CuMnO4H2 (Cm, no. 8) was studied in r2SCAN+rVV10, where its mean atomic volume equals 8.8 Å^3/atom.
Within DFT (PBE), ZnLi2Ge (F-43m, no. 216) is found to have a mean atomic volume of 14.7 Å^3/atom. In the lab, ZnLi2Ge (F-43m) shows a volume of 14.28 Å³/atom (diffraction).
NO6Cl (C2/c, no. 15) was studied in r2SCAN+D4, where its total magnetic moment per atom equals 0.00 μB per atom.
Cu2K3O4 (Cmcm, no. 63) was studied in DFT (r2SCAN), where its mean atomic volume equals 16.3 Å^3/atom.